Formula, Space group, System, Method, Remark, Volume [Å³ per atom], expt.
LaCl3 (lanthanum chloride), Fm-3m, -, PBE+D3, -, 22.4, -
cubic BaTiO3, Pm-3m, +4.5% uniaxial strain along [001], GGA-PBE, -, 13.5, "unstrained BaTiO3 (Pm-3m): volume 13.14 Å³/atom (298 K, diffraction)"
ordered In0.5Sc0.5N, I-42d, -, PET-MAD-S 1.6 (machine-learned potential), -, 15.1, -
ordered Hf0.5Ti0.5Si, P21/m, "biaxial ε∥ = -1.2%, (001) plane", GGA-PBEsol, -, 15.5, -
KLaZr2O6, Fm-3m, -, MACE-MPA-0 (machine-learned potential), -, 14.5, -
SnGe2SeTe2, P3m1, "biaxial ε∥ = +1.5%, (0001) plane", GGA-PBEsol, -, 26.6, -
GdY2N3, P-3m1, -, MACE-MPA-0 (machine-learned potential), -, 15.1, -
GeBiSbSe4, R3m, -, PBE+D3(BJ), -, 24.2, -
ordered In0.5Al0.5YN2, P3m1, -, CHGNet 0.3.0 (machine-learned potential), -, 16.0, -
ordered FeNi2Ge0.5Si0.5, P4/mmm, "biaxial ε∥ = +2%, (001) plane", DFT-LDA, -, 10.7, -
CaZnSeTe, R3m, 6 GPa, GGA-PBEsol, -, 22.3, -
PbTiO3 (lead titanate), R3m, -2% uniaxial deformation along [0001], MACE-MPA-0 (machine-learned potential), -, 12.8, unstrained PbTiO3 (P4mm): volume 12.63 Å³/atom (diffraction)
CdSnAs2 (cadmium tin arsenide), Aem2, -, GGA-PBEsol, -, 28.2, -
ordered Mg2Hf0.5Ti0.5O4, P2221, "biaxial ε∥ = +1.6%, (001) plane", SevenNet-0 (machine-learned potential), -, 11.7, -
Na6ZnGa2, C2/m, -, GGA-PBE, -, 27.0, -
alpha-Sn, Fd-3m, -1.6% uniaxial strain along [001], PBE+D3(BJ), -, 35.8, unstrained Sn (Fd-3m): volume 34.19 Å³/atom (diffraction)
Nb3ZrCN3, Pm, "biaxial ε∥ = +2.4%, (001) plane", GGA-PBEsol, -, 11.2, -
Ba3ZrTi2O9, P4mm, -, rigid-ion Morse (force field), doubtful, 13.5, -
Cu3PdN, Pm-3m, -1.5% biaxial strain in the (110) plane, SevenNet-l3i5 (machine-learned potential), -, 11.5, -
In2GaAlS6, P-6m2, at 1 GPa, PET-MAD-S 1.6 (machine-learned potential), -, 20.7, -
InGaO3, Pm-3m, -, revTPSS, -, 11.0, InGaO3 (P63/mmc): volume 11.42 Å³/atom (diffraction)
ordered Ba0.5Ca0.5NbO3, P4/mmm, "biaxial ε∥ = -3%, (001) plane", GGA-PBEsol, -, 12.6, -
Dy4VGe3, I4/mcm, -, GGA-PBE, -, 21.8, -
Au4CuIn2Sn, Pmm2, 4 GPa, PET-OMat-S (machine-learned potential), -, 19.6, -
SrZn2PAs, P3m1, -, MACE-MPA-0 (machine-learned potential), -, 22.0, -
Ni2NBr, P-4m2, -, DFT-LDA, -, 14.1, -
Fe2Co2Ni, R3m, -3% biaxial strain in the (0001) plane, MEAM (force field), -, 10.9, -
Al3PAs2, P3m1, -, GFN1-xTB (tight binding), -, 21.5, -
ordered In0.5Ga1.5O3, Cm, -, GFN1-xTB (tight binding), -, 11.9, -
ordered AlTe0.25Se0.5S0.25, P3m1, -, PBE+D3(BJ), -, 25.1, -
TiCo2Al2, I4mm, +2% uniaxial deformation along [100], GGA-PBEsol, -, 12.5, -
ordered Mg0.5Cd0.5S0.5Se0.5, Pmm2, -, PW91+U, -, 26.3, -